Computed values

monoclinic PtNiCo₃Fe₃ (C2/m) was studied in GGA-PBEsol, where its volume per atom equals 11.4 A^3/atom.
Within HSE, Ba4GaGe7 (P-6m2) is found to have a volume per atom of 28.0 A^3/atom.
Within GGA-PBEsol, monoclinic InCuSrSe₃ (P2₁/m) is found to have a volume per atom of 23.9 A^3/atom.
Within PET-OMat-S (machine-learned potential), monoclinic SnGe₃S₂Te₂ (Cm) is found to have a volume per atom of 25.9 A^3/atom.
Within SevenNet-l3i5 (machine-learned potential), orthorhombic Fe₂LaPN (Cmcm) is found to have a volume per atom of 13.8 A^3/atom.
Within r²SCAN, monoclinic MoTiZr₃C₄ (Cm) is found to have a volume per atom of 13.2 A^3/atom.
Within SevenNet-0 (machine-learned potential), orthorhombic Ir₅V (Amm2) is found to have a volume per atom of 14.3 A^3/atom.
As measured, CuCaSb (P63/mmc) has a volume of 23.29 Å³/atom (diffraction). hexagonal CuCaSb (P6₃/mmc) was studied in MACE-MPA-0 (machine-learned potential), where its volume per atom equals 23.6 A^3/atom.
tetragonal Ni₃Co₃Ru (I4mm) was studied in SevenNet-0 (machine-learned potential), where its volume per atom equals 11.3 A^3/atom.
As measured, HfO2 (P21/c) has a volume of 11.53 Å³/atom (diffraction). Within r²SCAN+D3(BJ), rutile HfO2 (P42/mnm) is found to have a volume per atom of 12.5 A^3/atom.
Within SevenNet-0+D3(BJ) (machine-learned potential), triclinic Li₂RbCsSiO₄ (P1̄) is found to have a volume per atom of 14.9 A^3/atom.
AuInTe2 (P21) was studied in PET-MAD-S 1.6+D3(BJ) (machine-learned potential), where its volume per atom equals 28.9 A^3/atom.
As measured, CdSe (P63mc) has a volume of 28.05 Å³/atom (diffraction). zinc-blende CdSe was studied in AFQMC, where its volume per atom equals 28.1 A^3/atom.
Within GGA-PBEsol, trigonal ordered Sn₀.₅Si₀.₁₂₅Ge₀.₃₇₅ (P3m1) is found to have a volume per atom of 28.1 A^3/atom.
monoclinic NiBaGe₂ (P2₁/m) was studied in GGA-PBEsol, where its volume per atom equals 21.0 A^3/atom.
triclinic CoMo₂W₂ (P1) was studied in r²SCAN, where its volume per atom equals 15.1 A^3/atom.
Within PET-OMat-S (machine-learned potential), orthorhombic Al₃GaInSb₅ (Imm2) is found to have a volume per atom of 31.4 A^3/atom.
Within GGA-PBEsol, MnNiCd6 (P4/mmm) is found to have a volume per atom of 17.8 A^3/atom.
Within r²SCAN, Zr3Ti3SiAs2 (P-62m) is found to have a volume per atom of 17.6 A^3/atom.
rhombohedral RbCsI₂Cl₁₂ (R3̄m) was studied in GGA-PBEsol, where its volume per atom equals 31.0 A^3/atom.
monoclinic ordered Mg₀.₅Zn₂.₅Au (C2/m) was studied in GGA-PBEsol, where its volume per atom equals 15.9 A^3/atom.
Within PET-MAD-S 1.6 (machine-learned potential), tetragonal Sn₄HgPt₃La₂ (P4̄m2) is found to have a volume per atom of 23.5 A^3/atom.
monoclinic In₂Cu₂SeS₃ (C2) was studied in r²SCAN, where its volume per atom equals 22.0 A^3/atom.
trigonal SrGeF₆ (P312) was studied in GGA-PBEsol, where its volume per atom equals 15.4 A^3/atom.
In experiments on BaCrO4 (Pnma), the volume is 15.38 Å³/atom (diffraction). BaCrO4 (I41/amd) was studied in r²SCAN, where its volume per atom equals 17.8 A^3/atom.
Experiment gives TiIr (P4/mmm) a volume of 15.21 Å³/atom (diffraction). Within GGA-PBEsol, TiIr (Cmcm) is found to have a volume per atom of 14.6 A^3/atom.
monoclinic Pd₂Pt₄V (C2/m) was studied in GGA-PBEsol, where its volume per atom equals 14.5 A^3/atom.
trigonal Cu₃Ni₄Co (P3m1) was studied in SevenNet-0 (machine-learned potential), where its volume per atom equals 11.2 A^3/atom.
Within r²SCAN, tetragonal Sn₂Pb₂TeS₃ (P4/mmm) is found to have a volume per atom of 27.9 A^3/atom.
Within BEEF-vdW, monoclinic GaHf₂Si₂ (C2/m) is found to have a volume per atom of 17.0 A^3/atom.
Nb4SeS7 (P3m1) was studied in r²SCAN+rVV10, where its volume per atom equals 19.9 A^3/atom.
monoclinic CoRh₃Zr₄ (Pm) was studied in GGA-PBEsol, where its volume per atom equals 17.2 A^3/atom.